Crystal  Symmetry  Case  Method  Remark  Result  measured
CrFe2  -  (10-10) film, about 10 Å thick ({211} on the underlying cubic axes)  DFT (PBEsol)  -  net magnetic moment μ 1.30 μ_B/atom  -
AgO4Re  #88  -  DFT (PBE)  doubtful  avg. NN distance r_NN 1.879 Å; c-axis length 11.58 Å; average distance between Re and its 4 nearest neighbours 1.749 Å  a = 5.372, c = 11.793 Å (297 K, diffraction)
Pb3SeSnTe3  #123  (110) slab, t_film = 6.4 Å  SevenNet-0 (machine-learned potential)  -  specific surface energy 0.09 J m-2  -
Ge2LuNi2  #139  -  DFT (PBE)  -  mean atomic volume 15.9 Å^3/atom  -
Li2CdZnP2  R3m  (11-20) surface, 6.3 Å film  WC  -  computed E_g (direct) 1.059 eV  -
HfSSe  #12  freestanding sheet, 3-layer-thick film  DFT-LDA  -  m_h* (harmonic average over directions) 0.189 m₀  -
ClO8Y6  #2  pair in the middle configuration  optB88-vdW  doubtful: it includes the strain energy of another functional's geometry  pair binding energy (negative = bound) -1.001 eV  -
ordered W0.5Mo0.5B2  #160  neutral molybdenum vacancy, relative to the pure elements, supercell of 24 atoms  PW91  doubtful: it includes the strain energy of another functional's geometry  E_f 2.55 eV  -
BrCrS  #59  freestanding sheet, 1-layer-thick film  rSCAN  -  net magnetic moment μ 1.00 μ_B/atom  -
ClLi  #71  selenium replacing chlorine, doped at 1 in 16, biaxially strained by +1.6% in the (110) plane  DFT (PBEsol)  -  cell length a 3.617 Å; b-axis lattice constant 3.636 Å; c-axis length 5.142 Å; mean dopant-site bond length (CN = 6) 2.647 Å; atomic volume change ΔΩ/Ω_0 1.854 %  -
FeS2Ti  #164  (10-10) slab, t_film = 5.8 Å  DFT (PBE)  -  specific surface energy 0.57 J m-2  -
Li2Mg  #63  (100) slab, t_film = 9.8 Å  DFT (r2SCAN)  -  electron work function 3.52 eV  -
NbO5Ta  #6  nitrogen replacing oxygen (site 3 of 5), dopant: N, 20%  DFT (PBEsol)  -  cell length a 3.887 Å; b-axis lattice constant 3.871 Å; c-axis length 6.850 Å; mean dopant-site bond length (CN = 3) 2.072 Å; atomic volume change ΔΩ/Ω_0 2.563 %  -
AlN  #187  -  rVV10  -  bulk modulus K 91 GPa  AlN (wurtzite, P63mc): bulk modulus 220 GPa
ordered InP0.4As0.4Sb0.2  #8  neutral indium antisite on the arsenic site (site 1 of 2), relative to the pure elements, supercell of 30 atoms  PET-OMat-S+D3(BJ) (machine-learned potential)  -  E_f 2.01 eV  -
CHf2In MAX phase  -  neutral hafnium antisite on the indium site, relative to the pure elements, supercell of 32 atoms  DFT (r2SCAN)  -  E_f 1.66 eV  -
BaO3Ti  #35  neutral barium vacancy, +2.4% biaxial (110) strain, 30-atom supercell, elemental reference states  PET-OMat-S (machine-learned potential)  -  E_f 8.13 eV  -
GeSb2Se4  #160  freestanding sheet, 1-layer-thick film  rev-vdW-DF2  -  cleavage energy E_cl 0.39 J m-2  -
ordered W0.5Mo0.5InAs  #12  (100) slab, t_film = 9.3 Å  PET-OMat-S (machine-learned potential)  -  specific surface energy 0.24 J m-2  -
Hf3S4Se2  P3m1  neutral Se-on-S antisite (site 3 of 4), 36-atom cell  SCAN  -  computed largest spacing between adjacent energy levels near the Fermi level 0.685 eV; computed occupied-unoccupied gap 0.685 eV  -
2H AlCu3 martensite  -  zinc replacing aluminum, dopant: Zn, 25%  DFT (PBE)  -  cell length a 4.242 Å; b-axis lattice constant 5.211 Å; c-axis length 4.506 Å; mean dopant-site bond length (CN = 12) 2.607 Å; atomic volume change ΔΩ/Ω_0 -0.169 %  -
elpasolite (AlF6K2Na)  -  -  SevenNet-l3i5 (machine-learned potential)  -  formation enthalpy -3.25 eV per atom  -
Ag2CuAl9  P4/mmm  -  revPBE  doubtful  density of states within about 0.4 eV of the Fermi energy 0.379 states/eV per atom  -
SeTe5Zn6  #1  -  MACE-MPA-0 (machine-learned potential)  -  mean atomic volume 28.7 Å^3/atom  -
Al4As4GaInSb2  #8  -  PET-OMat-S+D3(BJ) (machine-learned potential)  -  formation enthalpy -0.23 eV per atom  -
ordered NaGaSi1.5Ge0.5O6  #1  -  MACE-MPA-0 (machine-learned potential)  -  formation enthalpy -2.43 eV per atom  -
MgZnO2  P3m1  neutral Mg-on-Zn antisite, 36-atom cell  DFT (PBE)  -  computed largest spacing between adjacent energy levels near the Fermi level 1.935 eV; computed occupied-unoccupied gap 1.935 eV  Mg0.5Zn0.5O (alloy): band gap 4.5 eV (film)
Li2TaNbO6  R3  neutral Nb vacancy, 40-atom cell  DFT (PBE)  -  cell spin magnetic moment 5 μ_B; largest on-site spin moment 0.845 μ_B  -
Pb3Sn  -  (0001)-oriented slab, ~11 Å thick, outermost Pb replaced by In  DFT (PBEsol)  doubtful  electron work function 4.24 eV  -
LaOS  #64  (110) slab, t_film = 10.7 Å  DFT (PBEsol)  -  E_vac − E_CBM 1.78 eV  -
HfNPPb  #160  freestanding sheet, 2-layer-thick film  PBE+D3(BJ)  -  density of states within about 0.2 eV of the Fermi energy 0.367 states/eV per atom  -
1T-TiSe2  P-3m1  S substituting for Se, 1 in 18  r2SCAN+D3(BJ)  -  ΔE_sub -0.40 eV  -